When MgCdAgInS4 in Cm (+5.4% shear strain between [001] and [010]) is calculated with DFT (r2SCAN), the strong optical absorption onset E_onset at 10 μm⁻¹ is 3.246 eV, the reflectance at 589 nm is 18.23 %, the refractive index at 589 nm is 2.476, the k at 589 nm is 0.170, the refractive index at 193 nm is 2.277 and the k at 193 nm is 1.353.

We ran r2SCAN+rVV10 on CsCl-type InRh ((110)-plane biaxial strain: -0.5%) and found that its D(E) averaged from about 0.2 eV below to about 0.2 eV above EF is 0.569 states/eV per atom, its average band velocity magnitude at EF is 3.949 10⁵ m/s, its strain energy Es is 0.600 meV atom⁻¹ and its average in-plane normal stress (+ tensile, − compressive) is -1.266 GPa.

When rhombohedral In3ScS6 in R-3, rhombohedral ((10-10) in-plane biaxial strain of +1%, no out-of-plane cell relaxation) is calculated with DFT (r2SCAN) (remark: doubtful), the harmonic mean of the directional hole effective masses is 0.947 m0.

We ran DFT (PBEsol) on trigonal TiSi3VC5 in P3m1, trigonal (keeping the TiSi3TaC5 lattice) and found that its D(E) averaged from about 0.2 eV below to about 0.2 eV above EF is 0.338 states/eV per atom, its spin polarisation in the vicinity of the Fermi level is -5.89 % and its highest spin moment of any atom is 0.165 Bohr magnetons.

We ran hybrid DFT (HSE06) on CaWMnP2 in I-4m2 and found that its computed band gap Eg is 0.0 eV.

When C5H5F3GaN in P21/c is calculated with PET-MAD-S 1.6+D3(BJ) (machine-learned potential), the E_f is -0.8 eV per atom.

We ran DFT (r2SCAN) on orthorhombic AlCoRuTa in Pmmm, orthorhombic and found that its volume is 14 Å^3/atom.

When monoclinic Sn2ZnNa6 in C2/m, monoclinic is calculated with DFT (r2SCAN) (remark: doubtful: the gap is so narrow that the bands may be crossed or inverted), the computed direct gap Eg,dir is 0.490 eV.

We ran DFT (PBEsol) on tetragonal Cu2Ag2Co in I4/mmm, tetragonal ((001)-plane biaxial strain: +2%) and found that its out-of-plane strain normal to (001) is -3.429 %.

When stannite-type HgCu2SiTe4 (3 GPa) is calculated with hybrid DFT (HSE06), the computed band gap Eg is 0.9 eV.

When tetragonal ordered Sn0.2Si0.8 in I41/amd, tetragonal is calculated with DFT-LDA, the C33 is 137.5 GPa, the C44 is 64.68 GPa, the νH is 0.232, the Vickers hardness (empirical model) is 8.195 GPa, the aggregate compressional wave velocity VP is 6.658 km s⁻¹ and the shear sound speed (polycrystalline) is 3.935 km s⁻¹.

We ran rev-vdW-DF2 on rhombohedral carbon oxysulfide (COS) in R3m, rhombohedral and found that its min. optical phonon freq. at Γ (imag. as negative) is 101.4 cm^-1.

When Cs3Na2Cl3IBr in I-4m2 is calculated with hybrid DFT (HSE06), the E_f is -1.8 eV per atom.

We ran PET-MAD-S 1.6 (machine-learned potential) on orthorhombic GaPt2Hg2 in Immm, orthorhombic and found that its E_f is -0.2 eV per atom.

Experiment gives YLiO2 (P21/c) a volume of 12.87 Å³/atom (diffraction). We ran DFT (r2SCAN) on tetragonal YLiO2 in I41/amd, tetragonal and found that its volume is 13 Å^3/atom.

We ran r2SCAN+rVV10 on orthorhombic NbIn3P2Cl2 in Fmm2, orthorhombic and found that its D(E) averaged from about 0.2 eV below to about 0.2 eV above EF is 0.098 states/eV per atom.

We ran WC on tetragonal YBaSb in I4/mmm, tetragonal and found that its D(E) averaged from about 0.2 eV below to about 0.2 eV above EF is 1.310 states/eV per atom.

When cubic Li7Pt in Fm-3m, cubic is calculated with DFT (PBEsol), the E_f is -0.1 eV per atom.

We ran DFT (PBEsol) on Pb2ZrTiO6 in Pmm2 (+0.75% biaxial strain in the (001) plane) (remark: doubtful) and found that its electron band mass is 1.03 m0.

We ran PET-OMat-S (machine-learned potential) on TiMo4Ge3 in I4/mmm (on the lattice of TiRu4Ge3) and found that its C44 is 116.3 GPa, its νH is 0.373, its aggregate compressional wave velocity VP is 6.122 km s⁻¹, its shear sound speed (polycrystalline) is 2.752 km s⁻¹ and its Debye temperature from elastic wave velocities is 383.3 K.

When rhombohedral GeSi10C3 in R3m, rhombohedral is calculated with DFT-LDA (remark: doubtful: it includes the strain energy of another functional's geometry), the E_f is 0.6 eV per atom.

We ran DFT (PBEsol) on K2In2S3Te in C2 (-1% biaxial strain in the (010) plane) and found that its volume is 31 Å^3/atom.

As measured, unstrained MgSc2S4 (Fd-3m) has a band gap of 3.0 eV (powder, 300 K, optical). We ran HSE06+D3(BJ) on rhombohedral magnesium scandium sulfide (MgSc2S4) in R-3m, rhombohedral (shear strain of +3.6% between the [11-20] and [1-100] directions) and found that its computed direct gap Eg,dir is 3.170 eV and its harmonic mean of the directional hole effective masses is 1.253 m0.

We ran PET-OMat-S (machine-learned potential) on MnCu2 in Immm (remark: doubtful: it relaxed to a cell whose proportions differ from the given one's by over 8%) and found that its E_f is 0.1 eV per atom.